Experimentally, unstrained FeSrO3 (Pm-3m) has a saturation moment per atom of 0.7 μB (in a saturating field, 4 K, pulsed-field magnetization along [111]). WC predicts that cubic perovskite FeSrO$_{3}$ (+4.5% strain along [001], no Poisson relaxation) has a net spin moment of 0.70 Bohr magnetons per atom.